Q: What does r2SCAN+D3(BJ) give for a substitutional Br impurity at the S site (site 1 of 6) in monoclinic ordered ZnS0.75Se0.25 (Cm) (1 in 12)?
A: The theoretical maximum gap around the Fermi energy is 2.070 eV and the theoretical ε(lowest unoccupied) − ε(highest occupied) is 0.000 eV.

Task: estimate the DFT-LDA result for a substitutional Sn impurity at the Bi site in rhombohedral Na2Li2CaBi2 (R-3m) (1 in 8).
Answer: theoretical maximum gap around the Fermi energy 0.331 eV and theoretical ε(lowest unoccupied) − ε(highest occupied) 0.000 eV

Task: estimate the DFT (PBEsol) result for a substitutional Au impurity at the Zn site in wurtzite-kesterite copper zinc silicon sulfide (1 in 4).
Answer: theoretical maximum gap around the Fermi energy 1.486 eV and theoretical ε(lowest unoccupied) − ε(highest occupied) 0.000 eV
When undoped Cu2ZnSiS4 (orthorhombic, wurtzite-derived, Pmn21) is measured, the band gap is 3.25 eV.

Task: estimate the DSH result for NaP4N7 (C2/c).
Answer: theoretical maximum gap around the Fermi energy 7.001 eV and theoretical ε(lowest unoccupied) − ε(highest occupied) 7.001 eV

Q: What does revM11 give for orthorhombic Ga4NP2As (Pmm2)?
A: The theoretical maximum gap around the Fermi energy is 5.496 eV and the theoretical ε(lowest unoccupied) − ε(highest occupied) is 5.496 eV.

Task: estimate the r2SCAN0 result for rhombohedral KAlC2O6 (R-3).
Answer: theoretical maximum gap around the Fermi energy 8.060 eV and theoretical ε(lowest unoccupied) − ε(highest occupied) 8.060 eV

Task: estimate the HSE06 hybrid DFT result for a substitutional vanadium impurity at the W site in a sheet of ordered W0.5Mo0.5S1.5Se0.5 (1 in 6).
Answer: theoretical maximum gap around the Fermi energy 1.981 eV and theoretical ε(lowest unoccupied) − ε(highest occupied) 0.000 eV

Task: estimate the DFT (PBEsol) result for Ti substituting for Al (site 1 of 2) in InYAl2N4 (P3m1) (under +3% of biaxial strain in the (0001) plane (on the ordered crystal's own axes), 1 in 8) (remark: doubtful: the moment doesn't fit the electron count, so bands are partly filled on this k-mesh).
Answer: theoretical maximum gap around the Fermi energy 1.205 eV and theoretical ε(lowest unoccupied) − ε(highest occupied) 0.000 eV

Task: estimate the r2SCAN0 result for a substitutional Sb impurity at the S site (next to 1 As and 3 Bi) in orthorhombic Bi3AsS6 (Cmc21) (1 in 24).
Answer: theoretical maximum gap around the Fermi energy 1.662 eV, theoretical ε(lowest unoccupied) − ε(highest occupied) 1.662 eV, net μ_spin per cell 1 Bohr magnetons and maximum atom-resolved spin moment 0.363 Bohr magnetons

Task: estimate the HSE06 hybrid DFT result for monoclinic Al6P3As2Sb (Pm).
Answer: theoretical maximum gap around the Fermi energy 1.234 eV and theoretical ε(lowest unoccupied) − ε(highest occupied) 1.234 eV

Task: estimate the HSE06 hybrid DFT result for a substitutional Sb impurity at the Te site (site 1 of 4) in orthorhombic Cd6HgSe3Te4 (Imm2) (1 in 8) (remark: doubtful).
Answer: theoretical maximum gap around the Fermi energy 0.738 eV

Task: estimate the evGW@r2SCAN result for a substitutional N impurity at the O site (site 2 of 6) in monoclinic TaNbO5 (C2) (10% N).
Answer: theoretical maximum gap around the Fermi energy 1.676 eV and theoretical ε(lowest unoccupied) − ε(highest occupied) 1.557 eV

Q: What does DSH give for a neutral Te vacancy (site 4 of 4) in orthorhombic Mg2Zn5Te7 (Imm2) (28-atom cell)?
A: The theoretical maximum gap around the Fermi energy is 2.415 eV and the theoretical ε(lowest unoccupied) − ε(highest occupied) is 2.415 eV.

Q: What does HSE06 hybrid DFT give for a substitutional Y impurity at the Sc site in tetragonal MgScNO (P4/mmm) (1 in 8)?
A: The theoretical maximum gap around the Fermi energy is 2.003 eV and the theoretical ε(lowest unoccupied) − ε(highest occupied) is 2.003 eV.

Q: What does MS0 give for In2SeS (Imm2)?
A: The theoretical maximum gap around the Fermi energy is 1.069 eV and the theoretical ε(lowest unoccupied) − ε(highest occupied) is 1.069 eV.

Q: What does OFR2 give for monoclinic CdZn5Se3Te3 (Cm)?
A: The theoretical maximum gap around the Fermi energy is 1.109 eV and the theoretical ε(lowest unoccupied) − ε(highest occupied) is 1.109 eV.

Task: estimate the HISS result for a neutral S vacancy (site 2 of 2) in monoclinic ordered GaTe0.125Se0.625S0.25 (Pm) (32-atom cell).
Answer: theoretical maximum gap around the Fermi energy 0.966 eV and theoretical ε(lowest unoccupied) − ε(highest occupied) 0.966 eV

Q: What does HSE06 hybrid DFT give for neutral antisite Se on the Na sublattice in monoclinic NaAlSe2 (C2/m) (48-atom cell)?
A: The theoretical maximum gap around the Fermi energy is 1.698 eV, the theoretical ε(lowest unoccupied) − ε(highest occupied) is 1.250 eV, the net μ_spin per cell is 1 Bohr magnetons and the maximum atom-resolved spin moment is 0.413 Bohr magnetons.

Q: What does HSE06 hybrid DFT give for monoclinic lanthanum sulfide (C2/m)?
A: The theoretical maximum gap around the Fermi energy is 2.992 eV and the theoretical ε(lowest unoccupied) − ε(highest occupied) is 2.992 eV.
In experiments on La2S3 (phase not stated), the band gap is 2.8 eV.

Q: What does HISS give for a substitutional Se impurity at the O site (site 4 of 4) in monoclinic strontium dialuminate (C2/c) (1 in 14)?
A: The theoretical maximum gap around the Fermi energy is 5.336 eV and the theoretical ε(lowest unoccupied) − ε(highest occupied) is 5.336 eV.
Measurements on SrAl4O7 (C2/c) find an optical gap of 5.11 eV (powder, doped with 15% Dy3+, combustion synthesis, UV absorption).

Task: estimate the HISS result for a substitutional Ti impurity at the Ge site in CaIrO3-type magnesium metagermanate (1 in 6).
Answer: theoretical maximum gap around the Fermi energy 5.305 eV and theoretical ε(lowest unoccupied) − ε(highest occupied) 5.305 eV
As measured, undoped MgGeO3 (Pbca) has an optical gap of 5.68 eV (polycrystal, 295 K, diffuse reflectance).

Q: What does DFT-LDA give for a substitutional Sb impurity at the Ge site (site 4 of 4) in monoclinic ordered GeS0.25Se0.75 (P21) (1 in 16)?
A: The theoretical maximum gap around the Fermi energy is 0.618 eV and the theoretical ε(lowest unoccupied) − ε(highest occupied) is 0.000 eV.
Measurements on GeS0.25Se0.75 (alloy, Pnma) find a band gap of 1.27 eV (nanostructure, diffuse reflectance).

Task: estimate the vdW-DF-cx result for rhombohedral CuInHf2O6 (R3).
Answer: theoretical maximum gap around the Fermi energy 1.203 eV and theoretical ε(lowest unoccupied) − ε(highest occupied) 1.203 eV

Task: estimate the ωB97X result for B20 ruthenium monosilicide.
Answer: theoretical maximum gap around the Fermi energy 4.903 eV and theoretical ε(lowest unoccupied) − ε(highest occupied) 4.903 eV
Experimentally, it has a band gap of 0.31 eV (activated resistivity).